At the optB88-vdW level, trigonal hafnium zirconium carbide (Hf2ZrC3) (#164) shows a cell volume per atom of 12.7 Å³/atom.
At the PBEsol level, B19 WIr shows a cell volume per atom of 14.7 Å³/atom. Experimentally, it has a volume of 14.78 Å³/atom (diffraction).